First-principles data

Q: What does GGA-PBEsol give for MgHf2O5 (space group No. 63)?
A: The lattice constant a is 3.935 Å, the lattice constant b is 10.26 Å, the lattice constant c is 10.36 Å, the density is 7.329 g/cm³, the mean distance to the nearest neighbour is 2.008 Å and the shortest distance between two atoms is 1.966 Å.

Task: estimate the GGA-PBE result for the (1 0 0) surface plane of HfO2 (space group No. 29) (thickness t = 5.2 Å).
Answer: electron affinity 3.48 eV
When HfO2 (phase not stated) is measured, the electron affinity is 2.5 eV.

Q: What does vdW-DF-cx give for a (0001)-oriented slab of Ti (around 12 angstroms thick, outermost titanium swapped out for aluminum)?
A: The density of states within about 0.2 eV of the Fermi level is 0.719 states/eV per atom.

Task: estimate the HSE result for Pb substituting for In (site 6 of 8) in In8Te2Se3S3 (space group P3m1) (12.5% Pb).
Answer: computed gap between filled and empty levels 0.133 eV, net spin moment of the cell 1 μB and largest spin moment on one atom 0.210 μB

Task: estimate the HSE result for an ultrathin sheet of alpha-SnS (space group No. 62) (number of layers: 1).
Answer: ionization energy 5.04 eV
In the lab, SnS (Pnma) shows an ionisation energy of 4.71 eV (single crystal, 300 K, XPS).

Q: What does SevenNet-l3i5 (machine-learned potential) give for the (11-20) surface plane of Ga2CO (space group No. 156) (thickness t = 6.7 Å)?
A: The surface energy is 1.04 J/m2.

Task: estimate the WC result for TiVO4 (space group No. 65).
Answer: density of states within about 0.4 eV of the Fermi level 0.420 states/eV per atom, spin polarisation near the Fermi level 90.92 % and largest spin moment on one atom 0.897 μB

Task: estimate the GGA-PBEsol result for neutral P(i) in In4GaP3As2 (space group No. 8) (periodic cell with 30 atoms) (remark: doubtful: the moment doesn't fit the electron count, so bands are partly filled on this k-mesh).
Answer: net spin moment of the cell 0.731 μB and largest spin moment on one atom 0.134 μB

Task: estimate the LDA+SOC result for a sheet of WSSe (space group P-3m1) (2 layers).
Answer: electron affinity 4.58 eV

Task: estimate the GGA-PBEsol result for P substituting for C in Si3C (space group P3m1) (1 in 9).
Answer: lattice constant a 3.434 Å, lattice constant c 5.894 Å, mean distance from the doped site to its 4 nearest neighbours 2.332 Å and change in volume per atom 3.807 %

Task: estimate the GGA-PBEsol result for neutral V(O) (next to 3 Ga) in InGaZnO4 (space group No. 160) (28-site supercell, all Δμ = 0 relative to the elemental phases).
Answer: defect formation energy 4.25 eV

Task: estimate the GGA-PBE result for Ta2Nb2CN3 (space group Cmm2).
Answer: density 11.28 g/cm³, mean distance to the nearest neighbour 2.230 Å, lattice constant a 5.760 Å, lattice constant b 5.957 Å, lattice constant c 5.165 Å and mean distance from N to its 6 nearest neighbours 2.246 Å

Q: What does revPBE give for γ′-Cu3Al?
A: The density of states within about 0.2 eV of the Fermi level is 0.333 states/eV per atom.

Q: What does GGA-PBEsol give for the (100) surface of TiSiO4 (space group C2/m) (4.4 Å film)?
A: The surface energy is 1.26 J/m2.

Q: What does PBE+D3 give for spinel Li2ZnCl4?
A: The volume is 19.5 Å³/atom.
Experimentally, it has a volume of 19.77 Å³/atom (diffraction).

Task: estimate the PBE+D3(BJ) result for K3NaS2O8 (space group P-3m1) (remark: doubtful: it includes the strain energy of another functional's geometry).
Answer: energy of formation -1.98 eV/atom

Q: What does GGA-PBEsol give for an ultrathin sheet of SbVTe2Se2?
A: The mean distance to the nearest neighbour is 2.608 Å, the height between the outermost atoms is 3.665 Å, the lattice constant a is 3.531 Å, the lattice constant b is 6.963 Å, the mean distance from Se to its 3 nearest neighbours is 2.586 Å and the mean distance from Te to its 3 nearest neighbours is 2.870 Å.

Task: estimate the HSE result for F(S) (site 3 of 3) in WMo3S3Te5 (space group No. 1) (sublattice concentration 1/6).
Answer: net spin moment of the cell 1 μB and largest spin moment on one atom 0.939 μB

Task: estimate the GGA-PBEsol result for the (1 0 0) surface plane of LaCuCoGe2 (space group No. 119) (thickness t = 4.1 Å) (remark: doubtful).
Answer: largest spin moment on one atom 0.000 μB

Task: estimate the HSE03 result for the (0 0 1) surface plane of HfPdSi (space group No. 62) (thickness t = 15.2 Å) (remark: doubtful: the step to a band edge, which was taken from another method's bands, may not hold here).
Answer: work function 3.88 eV

Task: estimate the PET-OMat-S (machine-learned potential) result for the (11-20) surface of Ge3Si3C2 (space group P3m1) (5.0 Å film).
Answer: surface energy 0.61 J/m2

Task: estimate the r²SCAN+D3(BJ) result for the (11-20) surface plane of KO3Cl phase II (space group No. 160) (thickness t = 14.3 Å).
Answer: electron affinity 1.05 eV

Q: What does GGA-PBEsol give for BeZn2F6 (space group No. 21) (remark: doubtful)?
A: The hole mass (harmonic mean over directions) is 3.564 m_e.

Task: estimate the LDA result for Si substituting for In in chalcopyrite CuInSe2 (space group I-42d) (1 in 8).
Answer: computed gap between filled and empty levels 0.000 eV